Q: What does PBE give for Ba2ZrSnO6 (P4/mmm) (remark: without LO-TO splitting)?
A: The top zone-centre optical mode is 678 cm-1.

Q: What does EAM (force field) give for TaW (No. 65) (-3% [100] uniaxial strain) (remark: without LO-TO splitting)?
A: The top zone-centre optical mode is 201 cm-1.

Task: estimate the LDA (VWN) result for Al2As3In (No. 156).
Answer: calculated energy band gap 0.6 eV

Task: estimate the PBEsol result for an atomically thin sheet of CGe2O2 (strained -3% along both in-plane axes).
Answer: electron affinity χ 5.7 eV

Q: What does PET-OMat-S (machine-learned potential) give for D022 Ni3V (+1% [001] uniaxial strain)?
A: The V/N is 11 Å^3/atom.
Experiment gives unstrained Ni3V (I4/mmm) a volume of 11.31 Å³/atom (diffraction).

Task: estimate the r²SCAN result for Mo2Te8TiW (No. 156).
Answer: electronic DOS in a window of about ±0.4 eV centered on the Fermi energy 0.238 states/eV per atom

Q: What does PET-OMat-S+D3(BJ) (machine-learned potential) give for CdS2Zn (No. 156)?
A: The V/N is 22 Å^3/atom.

Task: estimate the LDA result for FeB-type NiY (No. 62).
Answer: electronic DOS in a window of about ±0.2 eV centered on the Fermi energy 0.754 states/eV per atom

Task: estimate the r²SCAN result for YScGaN3 (Imm2).
Answer: CBM effective mass 0.39 m_0

Task: estimate the PET-OMat-S (machine-learned potential) result for FeMnNi2P2 (No. 31).
Answer: bulk elastic modulus 181 GPa

Task: estimate the HSE06@PBE result for ClO3Rb (No. 160).
Answer: calculated energy band gap 7.1 eV

Task: estimate the r²SCAN result for Nb2O10TaV (No. 6) (+2% [010] uniaxial strain).
Answer: V/N 14 Å^3/atom

Task: estimate the r²SCAN+rVV10 result for PtSe4W (No. 10).
Answer: electronic DOS in a window of about ±0.2 eV centered on the Fermi energy 0.479 states/eV per atom

Q: What does rev-vdW-DF2 give for AsMo (No. 109) (at the lattice parameters of TaAs)?
A: The calculated energy band gap is 0.0 eV.

Task: estimate the PBEsol result for CaZn2Cu3 (Cmmm) (remark: doubtful: the k-mesh, or the interpolation on it, may be too coarse).
Answer: electronic DOS in a window of about ±0.2 eV centered on the Fermi energy 0.453 states/eV per atom

Q: What does PBE give for Hf2N4Si (No. 122) (at the lattice parameters of Ge2SiN4)?
A: The avg. NN distance rNN is 1.819 Å and the mean bond length between the Hf site and its 4 nearest neighbours is 2.063 Å.

Task: estimate the RPBE result for GeHgNi2 (No. 225).
Answer: ΔEf 0.2 eV atom⁻¹

Task: estimate the PET-OMAD-S+D3(BJ) (machine-learned potential) result for Y3Sc2N5 (R-3m) (remark: without LO-TO splitting).
Answer: top zone-centre optical mode 614 cm-1

Q: What does LDA give for hexagonal-diamond Ge?
A: The V/N is 23 Å^3/atom.
As measured, Ge (Fd-3m) has a volume of 22.63 Å³/atom (diffraction).

Q: What does PBEsol give for Al2HfO6Sn (No. 146)?
A: The hole effective mass mh* harmonically averaged over directions is 1.246 m_0.

Q: What does SevenNet-l3i5 (machine-learned potential) give for PbFe2TiO6 (R3)?
A: The Hill-averaged shear modulus GH is 46.60 GPa, the Hill Young's modulus EH is 125.2 GPa, the C11 is 233.9 GPa, the C12 is 122.3 GPa, the C13 is 80.20 GPa and the C33 is 187.1 GPa.

Q: What does r²SCAN give for F6Mn2Ni2O (No. 227)?
A: The net magnetic moment μ is 0.0 Bohr magnetons per atom.

Task: estimate the RPBE result for Hg2SSe (No. 166) (at the lattice parameters of Cd2SSe).
Answer: electronic DOS in a window of about ±0.2 eV centered on the Fermi energy 0.476 states/eV per atom and Fermi velocity averaged over the Fermi surface 5.187 10⁵ m/s

Q: What does EAM (force field) give for Al2Co2Cu (No. 166)?
A: The bulk elastic modulus is 89 GPa.